Calculated properties

According to HSE06+D3(BJ), MoVS$_{3}$Se (P3m1) has a volume of 17.0 Å^3/atom.
At the CAM-B3LYP level, PbCdSnS3 (P3m1) (remark: doubtful: it relaxed to a cell whose proportions differ from the given one's by over 8%) shows a calculated direct band gap of 3.874 eV.
According to HSE06, Sc$_{3}$Ni$_{2}$Hg (P4/mmm) has a calculated bandgap of 0.00 eV.
At the DD-RSH-CAM level, Rb3K3Hg3TeSe2 (Imm2) shows a calculated bandgap of 2.84 eV.
According to PBEsol, Ba$_{2}$PCl (R-3m) has a volume of 34.2 Å^3/atom. In experiments on Ba2PCl (R-3m), the volume is 35.15 Å³/atom (diffraction).
At the HSE06 level, Ir4Ga3Ge (P4/mmm) shows a volume of 14.0 Å^3/atom.
According to PBEsol, Ag2HgSnSe4 (I-42m) has a volume of 27.3 Å^3/atom. Experiment gives Ag2HgSnSe4 (Pmn21) a volume of 27.13 Å³/atom (diffraction).
According to OFR2, In$_{3}$BN$_{2}$As$_{2}$ (Cm) has a density of states within about 0.2 eV of the Fermi energy of 0.112 states/eV per atom.
At the LDA level, Li2ZnBr4 (I-4) shows a formation energy from the elements of -1.50 eV/atom.
According to r²SCAN+SOC, B1 ZrN has a density of states within about 0.2 eV of the Fermi energy of 0.322 states/eV per atom, an avg. Fermi velocity v$_{F}$ of 10.43 10⁵ m/s, an intraband plasma frequency ω$_{p}$ (isotropic average) of 8.879 eV and a direction-averaged ρλ of 6.708 10⁻¹⁶ Ω m². Measurements on ZrN (Fm-3m) find a plasma energy of 7.66 eV (film, 295 K, Drude-Lorentz fit to published optical spectra).
At the BEEF-vdW level, BaSrCuAs$_{2}$ (Cmc2$_{1}$) (+3% shear strain between [001] and [010]) (remark: doubtful: it relaxed to a cell whose proportions differ from the given one's by over 8%) shows a density of states within about 0.2 eV of the Fermi energy of 0.666 states/eV per atom, a strain energy E$_{s}$ of 1.371 meV atom⁻¹ and a shear stress σ$_{s}$ of 0.483 GPa.
At the PBEsol on HSE06 bands with spin–orbit coupling level, BGaAlP3 (P3m1) shows a μ$_{n}$ (directional avg., T = 300 K) of 136.5 cm² V⁻¹ s⁻¹, an electron mobility perpendicular to the c axis at 300 K of 142.1 cm² V⁻¹ s⁻¹, an electron mobility parallel to c at 300 K of 125.3 cm² V⁻¹ s⁻¹, a hole mobility μ$_{h}$ at 300 K (averaged over directions) of 255.2 cm² V⁻¹ s⁻¹, a hole mobility in the ab plane at 300 K of 338.9 cm² V⁻¹ s⁻¹ and a hole mobility parallel to c at T = 300 K of 87.71 cm² V⁻¹ s⁻¹.
At the WC level, MnP-type NiGe (-3% biaxial strain in the (001) plane) (remark: doubtful) shows a strain energy E$_{s}$ of 17.76 meV atom⁻¹.
According to N12-SX, CsC$_{2}$O$_{2}$ (C2/m) has a calculated direct band gap of 4.357 eV.
According to PBEsol, Cs$_{2}$BaMnBr$_{6}$ (P-3m1) (on the lattice of Cs2SrMnBr6) has a frequency of the lowest Γ-point optical mode (negative values denote imaginary frequencies) of 16.32 cm⁻¹.
According to PET-OMAD-S (machine-learned potential), La$_{3}$In$_{2}$ (Immm) (remark: without LO-TO splitting) has an ω$_{max}$(Γ) of 156 cm⁻¹.